{"formula": "intermetallic HfMn₂Ga₅", "sg": "I4/mmm", "xc": "r²SCAN", "remark": "the magnetic order is undecided", "net moment [μB/atom]": 0.76}
{"formula": "sodium silver gallium oxide NaAgGa₂O₄", "sg": "P-3m1", "xc": "r²SCAN", "density [g/cm³]": 6.26, "energy above competing phases [meV/atom]": 7, "cohesive energy [eV/atom]": 4.36}
{"formula": "MAX-phase GaTi₂C", "case": "(10-10) face", "xc": "r²SCAN", "work function [eV]": 3.95}
{"formula": "Ba2FeO4", "sg": "P21/c", "xc": "r²SCAN", "net moment [μB/atom]": 0.00}
{"formula": "intermetallic Mn₂RuAl₃", "sg": "Pmma", "xc": "r²SCAN", "shear modulus [GPa]": 92, "Young's modulus [GPa]": 218}
{"formula": "intermetallic ZrBe₃", "sg": "Pmmn", "xc": "r²SCAN", "energy of formation [eV/atom]": -0.19}
{"formula": "gallium phosphide", "xc": "AFQMC on cohesion (with the RPA's size correction)", "cohesive energy by AFQMC [eV per atom]": 3.76, "share of the cohesive energy that comes from correlation [%]": 45.7, "measured": "cohesive energy 711 kJ/mol"}
{"formula": "KMgPO₄·H₂O", "sg": "Pmn2₁", "xc": "r2SCAN+rVV10", "volume [Å³/atom]": 10.7, "measured": "volume 10.95 Å³/atom (224 K, diffraction)"}